Computed values

[HSE] Ga2In2IrSr(001) slab [Pmma], 21.8 Å thick film: work function φ = 3.07 eV
[r2SCAN+rVV10] Ag2Pt3 [P1]: DOS near EF (about ±0.4 eV) = 0.781 states/eV per atom
[HSE] RuTa2(001) slab [I4/mmm], 19.3 Å thick film: calculated Eg = 0.00 eV
[r2SCAN+D4] CsNaTe(100) slab [P4/nmm], 7.9 Å thick film: valence band maximum below the vacuum level = 3.93 eV
[r²SCAN] Co3O6Rb(010) slab [C2/m], 4.2 Å thick film: magnetic moment per atom = 0.60 μB/atom
[LDA] Se6SnVZr [Cm]: DOS near EF (about ±0.2 eV) = 0.556 states/eV per atom, spin polarisation in the vicinity of the Fermi level = 47.44 %, maximum local spin moment = 0.957 Bohr magnetons
[HSE] GaInO4Zn [R3m], point defect Au_Ga, 1/4 substitution: a = 3.375 Å, c-axis lattice parameter = 25.57 Å, mean dopant–neighbour distance over the 5 closest atoms = 2.083 Å, ΔV/V (per-atom volumes) = 2.388 %
[PBEsol+DMFT] MnCu2In [Fm-3m], Ti substituting for Mn, 1 in 8: maximum PM-phase persistent d-shell moment = 3.584 Bohr magnetons, maximum instantaneous local moment of a d shell = 3.705 Bohr magnetons
[r2SCAN+D3(BJ)-ATM] SrBiO3 [R-3], (11-20) surface, 9.1 Å film: EA = 4.25 eV
[r²SCAN] Ge6Ir7Ti4 [Im-3m], point defect Ge_Ti^×, cell size N_atoms = 34 (remark: doubtful: the average over energy may be far from the value at the Fermi level itself, and can even change the other way): DOS near EF (about ±0.4 eV) = 0.478 states/eV per atom
[r2SCAN+D3(BJ)] C6Ca(10-10) slab [R-3m], 3.7 Å thick film: DOS near EF (about ±0.2 eV) = 0.098 states/eV per atom
[GGA-PBEsol] Ba2Cu2OS3 [Fmmm]: calculated Eg = 0.00 eV
[PET-MAD-S 1.6 (machine-learned potential)] Ga5N4P [R3m], point defect Ga_i^×, 30-atom cell, μi = μi(pure element): E_f = 4.51 eV
[LDA] HfAl, (110) film, about 12 Å thick: work function φ = 3.48 eV
[rVV10] 1T-S2Ti [P-3m1], point defect Fe_Ti, 1/9 substitution: substitutional energy = 3.47 eV
[optB88-vdW] Ag5Al7 [Pm], neutral Ag vacancy (site 3 of 4), 24-atom cell: DOS near EF (about ±0.4 eV) = 0.312 states/eV per atom
[r2SCAN+D3(BJ)] Cl5Cs2FIr [I4mm]: magnetic moment per atom = 0.11 μB/atom
[GGA-PBEsol] AuPd2Si4 [R-3m]: mean atomic volume = 16.2 Å³ per atom
[r2SCAN+rVV10] AlCr5 [Cmmm] (remark: doubtful): maximum local spin moment = 2.741 Bohr magnetons
[HSE] BeHg2PbS4 [P-42m]: calculated Eg = 0.89 eV
[PBEsol+U] 2H-CuO2Sc [P63/mmc], point defect Se_O, 1/16 substitution: calculated largest energy gap near the Fermi level = 2.129 eV, calculated energy gap between occupied and unoccupied states = 2.129 eV [experiment: undoped CuO2Sc (phase not stated): optical gap 3.3 eV]
[vdW-DF2] Ni2SbSn [Pmmn], point defect Al_Sb, 1/8 substitution: DOS near EF (about ±0.4 eV) = 0.485 states/eV per atom
[r²SCAN] MgLa3Bi5 [P63/mcm], Pb substituting for Bi (8-fold site), 1 in 20: a = 9.844 Å, c-axis lattice parameter = 6.626 Å, mean dopant–neighbour distance over the 8 closest atoms = 3.566 Å, ΔV/V (per-atom volumes) = 0.327 %
[GGA-PBEsol] Al2O4Zn [Cmcm]: mean atomic volume = 8.7 Å³ per atom [experiment: Al2O4Zn (Fd-3m): volume 9.44 Å³/atom (diffraction)]